First-principles data

| Crystal | Space group | Case | Method | Remark | Result | experimental value |
|---|---|---|---|---|---|---|
| ZnIn2S2Se2 | P1 | - | HLE17 | - | hole mass (harmonic mean over directions) 0.545 m_e | - |
| SnMgCa | P4/nmm, No. 129 | - | r2SCAN | - | volume 27.5 Å³/atom | SnMgCa (Pnma): volume = 26.68 Å³/atom (diffraction) |
| ZnNi2Nb | P4/mmm, No. 123 | - | LDA (VWN) | - | density of states within about 0.2 eV of the Fermi level 0.578 states/eV per atom; mean Fermi velocity 4.155 10⁵ m/s | - |
| 2H-CuScO2 | - | -3% [1-100] uniaxial strain, lateral dimensions fixed | rigid-ion Morse (force field) | - | energy relative to the unstrained cell 8.454 meV/atom; uniaxial stress, positive in tension -7.235 GPa | - |
| Ta3S | Pm-3n, No. 223 | - | r2SCAN | - | density 14.56 g/cm³; mean distance to the nearest neighbour 2.615 Å; lattice constant a 5.080 Å; mean distance from S to its 12 nearest neighbours 2.840 Å | - |
| chalcopyrite CuBSe2 | I-42d, No. 122 | -1.5% axial strain in the [001] direction | PET-OMAD-S+D3(BJ) (machine-learned potential) | - | volume 16.0 Å³/atom | - |
| In2RbCsI4 | C2, No. 5 | - | HSE06 | doubtful: it includes the strain energy of another functional's geometry | energy of mixing from CsInI2 and RbInI2 in the C2/c structure 3.508 meV/atom | - |
| KSbTe2 | R3m, No. 160 | - | PET-OMat-S (machine-learned potential) | - | bulk modulus 25 GPa | - |
| In6Zr3HfMg2 | I4mm, No. 107 | - | PET-OMAD-S (machine-learned potential) | without LO-TO splitting | highest zone-center phonon frequency 236 cm-1 | - |
| Ta4Rh3Au5 | Cm | - | HSE06 | - | formation energy -0.26 eV/atom | - |
| NaKAsH | P3m1, No. 156 | - | PBEsol | - | volume 23.9 Å³/atom | - |
| Al6TiSc | Fm-3m, No. 225 | - | PBEsol | - | density of states within about 0.4 eV of the Fermi level 0.428 states/eV per atom; shear modulus (Hill average) 73.34 GPa; Young's modulus (Hill average) 177.2 GPa; highest zone-centre vibration of the computed cell 365.8 cm⁻¹; energy of mixing from TiAl3 and ScAl3 in the Pm-3m structure 4.893 meV/atom; Poisson's ratio (Hill average) 0.208 | - |